{"formula": "Cd2PbS2Se2", "sg": "Fmm2", "xc": "WC", "remark": "doubtful: it includes the strain energy of another functional's geometry", "formation energy [eV/atom]": -0.31}
{"formula": "c-titanium(IV) sulfide", "case": "(110) in-plane biaxial strain of -1.5%", "xc": "DFT (PBEsol)", "energy relative to the unstrained cell [meV/atom]": 3.014, "mean in-plane stress, positive in tension [GPa]": -1.765}
{"formula": "AlB4Cd", "sg": "Immm", "xc": "HSE06 hybrid DFT", "remark": "doubtful: it includes the strain energy of another functional's geometry", "formation energy [eV/atom]": 0.32}
{"formula": "Al4As4GaP", "sg": "Imm2", "case": "at p = 6 GPa", "xc": "optB86b-vdW", "volume [Å³/atom]": 21.1}
{"formula": "ordered Mg0.5Zn0.5O", "sg": "Pmmn", "case": "(100) in-plane biaxial strain of +2%", "xc": "PET-MAD-S 1.6 (machine-learned potential)", "volume [Å³/atom]": 9.8}
{"formula": "HfN4NbZr2", "sg": "Pmmm", "xc": "BEEF-vdW", "formation energy [eV/atom]": -1.50}
{"formula": "BiCaIn4Sb", "sg": "Cm", "xc": "PET-MAD-S 1.6 (machine-learned potential)", "remark": "doubtful: it relaxed to a cell whose proportions differ from the given one's by over 8%", "transverse speed of sound in a polycrystal [km/s]": 1.264, "elastic Debye temperature [K]": 139.0}
{"formula": "TiAl3-type InPd3", "sg": "I4/mmm", "case": "(110) in-plane biaxial strain of -1%", "xc": "r2SCAN meta-GGA", "density of states within about 0.2 eV of the Fermi level [states/eV per atom]": 0.357, "mean Fermi velocity [10⁵ m/s]": 7.357, "energy relative to the unstrained cell [meV/atom]": 2.025, "mean in-plane stress, positive in tension [GPa]": -2.011}
{"formula": "CoSn3Y2", "sg": "Cm", "xc": "r²SCAN+rVV10", "theoretical band gap [eV]": 0.00}
{"formula": "SiGe", "sg": "P3m1", "experimental value": "Si0.5Ge0.5 (diamond-type random alloy, Fd-3m): highest zone-centre phonon 490 cm⁻¹ (film, 300 K, Raman scattering)", "xc": "Tersoff (force field)", "remark": "without LO-TO splitting", "highest zone-center phonon [cm-1]": 447}
{"formula": "CaNi4S8", "sg": "R-3m", "xc": "r2SCAN meta-GGA", "density of states within about 0.4 eV of the Fermi level [states/eV per atom]": 0.734, "highest zone-centre vibration of the computed cell [cm⁻¹]": 358.1}
{"formula": "CdHfN2", "sg": "R-3m", "case": "(0001) in-plane biaxial strain of +0.8%", "xc": "r2SCAN meta-GGA", "lattice constant a [Å]": 3.312, "lattice constant c [Å]": 16.18, "density [g/cm³]": 10.34, "mean distance to the nearest neighbour [Å]": 2.285, "shortest distance from Cd to its first shell of neighbours [Å]": 2.469, "longest distance from Cd to its first shell of neighbours [Å]": 2.469}
{"formula": "Ba2BrCuO2", "sg": "R-3m", "xc": "PET-OMAD-S (machine-learned potential)", "mean lattice thermal conductivity at 300 K [W/(m K)]": 3.039, "lattice thermal conductivity across the c axis at 300 K [W/(m K)]": 3.289, "lattice thermal conductivity along the c axis at 300 K [W/(m K)]": 2.539, "mean lattice thermal conductivity at 300 K with a single isotope of each element [W/(m K)]": 3.058}
{"formula": "Ba4Pd4SeTe3", "sg": "Imm2", "case": "(010) in-plane biaxial strain of +2%", "xc": "DFT (PBEsol)", "density of states within about 0.4 eV of the Fermi level [states/eV per atom]": 0.081, "energy relative to the unstrained cell [meV/atom]": 9.747, "mean in-plane stress, positive in tension [GPa]": 2.801}
{"formula": "ordered Mg0.5Cd0.5Pd", "sg": "Fm-3m", "xc": "r2SCAN meta-GGA", "formation energy [eV/atom]": -0.59}
{"formula": "CaGeLa2O", "sg": "P4/mmm", "case": "lattice fixed to that of CaLa2SnO", "xc": "HSEsol+SOC", "theoretical band gap [eV]": 0.00}
{"formula": "BrCsF2", "sg": "Pnnm", "case": "at p = 4 GPa", "xc": "PET-MAD-S 1.6+D3(BJ) (machine-learned potential)", "volume [Å³/atom]": 21.4}
{"formula": "hcp Ru", "sg": "P63/mmc", "xc": "N12", "remark": "without LO-TO splitting", "highest zone-center phonon [cm-1]": 257}
{"formula": "C2HfTa", "sg": "R3m", "xc": "DFT (PBEsol)", "volume [Å³/atom]": 11.8}
{"formula": "InScSe2", "sg": "P6_3/mmc", "case": "(0001) in-plane biaxial strain of +2%", "xc": "r2SCAN meta-GGA", "remark": "without LO-TO splitting", "highest zone-center phonon [cm-1]": 281}
{"formula": "AlInGa2S4Se2", "sg": "P1", "case": "+2.4% uniaxial strain along [010]", "xc": "HSE06 hybrid DFT", "volume [Å³/atom]": 24.7}
{"formula": "AgCu3Pt2", "sg": "P3m1", "xc": "DFT (PBEsol)", "volume [Å³/atom]": 13.6}
{"formula": "copper aluminum sulfide", "sg": "P6_3/mmc", "case": "-1.2% axial strain in the [11-20] direction", "xc": "r2SCAN meta-GGA", "mean transverse strain [%]": 0.223}
{"formula": "Cd2S2Se3Zn3", "sg": "R3m", "case": "(11-20) in-plane biaxial strain of -2%", "xc": "Stillinger-Weber (force field)", "lowest optical phonon at the zone centre (negative if imaginary) [cm⁻¹]": 47.56}
{"formula": "DyO8V2Y", "sg": "I-4m2", "xc": "HISS", "theoretical band gap [eV]": 4.92}
{"formula": "Ca4Cs2KRbSb4", "sg": "I4mm", "xc": "PET-OMat-S (machine-learned potential)", "formation energy [eV/atom]": -0.81}
{"formula": "IrNiCuAl3", "sg": "P4mm", "xc": "MACE-MPA-0 (machine-learned potential)", "formation energy [eV/atom]": -0.60}
{"formula": "Al4CdP4Te", "sg": "R3m", "xc": "SevenNet-0 (machine-learned potential)", "volume [Å³/atom]": 23.0}
{"formula": "δ-NOTa", "case": "(001) in-plane biaxial strain of +0.75%", "experimental value": "unstrained NOTa (P21/c): highest zone-centre phonon 835 cm⁻¹ (powder, Raman at ambient conditions)", "xc": "r2SCAN meta-GGA", "remark": "without LO-TO splitting", "highest zone-center phonon [cm-1]": 794}
{"formula": "Ba2Al7Sn", "sg": "P-4m2", "xc": "r2SCAN meta-GGA", "volume [Å³/atom]": 24.6}
{"formula": "B4N3P", "sg": "P3m1", "xc": "DFT (PBEsol)", "density of states within about 0.2 eV of the Fermi level [states/eV per atom]": 0.090}
{"formula": "AlN4Sc2Y", "sg": "Pm", "xc": "r2SCAN meta-GGA", "density [g/cm³]": 3.974, "mean distance to the nearest neighbour [Å]": 2.028, "lattice constant a [Å]": 4.805, "lattice constant b [Å]": 3.557, "lattice constant c [Å]": 6.400, "β of the conventional cell [°]": 90.15}